Simulation summary

We ran DD-r2SCANH with spin-orbit coupling on MgTa₂O₆ (Pbcn, orthorhombic) and found that its calculated band gap E_g is 6.8 eV. In experiments on MgTa2O6 (P42/mnm), the optical gap is 4.28 eV (at an unstated temperature, from the absorption edge in transmission, on a single crystal).

We ran DD-r2SCANH with spin-orbit coupling on Ba₄Sr₂Y₃Sb₃O₁₈ (P1, triclinic) and found that its calculated band gap E_g is 7.0 eV.

We ran HSE06 on K₂Bi₈Se₁₃ (C2/m, monoclinic) and found that its calculated band gap E_g is 1.3 eV. In experiments on K2Bi8Se13 (phase not stated), the band gap is 0.76 eV.

When Cu2InAlTe4 (I-4) is calculated with DD-r2SCANH with spin-orbit coupling, the calculated band gap E_g is 1.6 eV.

We ran HSEsol on alpha-TeO₂ and found that its calculated band gap E_g is 4.2 eV. As measured, it has an optical gap of 3.75 eV (α).

We ran HSE06 on K2In2B2P4O16(OH)2 (P-1) and found that its calculated band gap E_g is 6.3 eV.

We ran HSE06 on Na₂MgBr₂Cl₂ (Cmmm, orthorhombic) and found that its calculated band gap E_g is 5.9 eV.

When SmHfF₇ (P2₁, monoclinic) is calculated with HSE06 (remark: 4f levels left out), the calculated band gap E_g is 9.2 eV.

When minrecordite CaZn(CO₃)₂ is calculated with HSE06, the calculated band gap E_g is 6.2 eV.

We ran HSE06 on Cr4GeS8 (F-43m) and found that its calculated band gap E_g is 0.8 eV.

We ran DD-RSH-CAM with spin-orbit coupling on BaSr4O5 (C2/m) and found that its calculated band gap E_g is 5.9 eV.

When NaSnSbTe₃ (P3m1, trigonal) is calculated with r2SCAN+rVV10, the calculated band gap E_g is 0.6 eV.

When Ca₄As₂S (I4/mmm, tetragonal) is calculated with HSE06, the calculated band gap E_g is 1.3 eV.

When K2WSe4 (Pnma) is calculated with DD-r2SCANH with spin-orbit coupling, the calculated band gap E_g is 2.4 eV.

When Mg₃CuAu₄ (P4/mmm, tetragonal) is calculated with r²SCAN, the calculated band gap E_g is 0.0 eV.

When LaAg(CO₃)₂ (Pmc2₁, orthorhombic) is calculated with HSE06, the calculated band gap E_g is 4.3 eV.

When Sr2BiH (P4/nmm) is calculated with HSE06, the calculated band gap E_g is 1.3 eV.

When garnet-type Ca₃In₂Ge₃O₁₂ (start: r²SCAN) is calculated with GW (G0W0 from r2SCAN), the calculated band gap E_g is 5.4 eV.

We ran evGW0 on Sn₂GeSi (I4̄2d, tetragonal) and found that its calculated band gap E_g is 0.6 eV.

When Cd₅TeSe₄ (P3m1, trigonal) (start: r²SCAN) is calculated with GW (G0W0 from r2SCAN), the calculated band gap E_g is 1.0 eV. Experiment gives CdSe0.8Te0.2 (alloy, P63mc) a band gap of 1.56 eV (film, optical absorption).

When chalcopyrite LiInTe₂ (I4̄2d, tetragonal) is calculated with HSE06, the calculated band gap E_g is 2.3 eV. In the lab, it shows a band gap of 1.5 eV (tetragonal, direct).

We ran HSE06 on NaCuZrS₃ (Cmcm, orthorhombic) and found that its calculated band gap E_g is 1.5 eV. When it is measured, the band gap is 1.4 eV (powder, diffuse reflectance).

We ran HSE06+D3 on wurtzite AlAs (P6₃mc, hexagonal) and found that its calculated band gap E_g is 2.4 eV. In experiments on AlAs (F-43m), the band gap is 2.16 eV.

We ran HSE06 on BaZnBe₂O₄ (P6̄2c, hexagonal) and found that its calculated band gap E_g is 4.4 eV.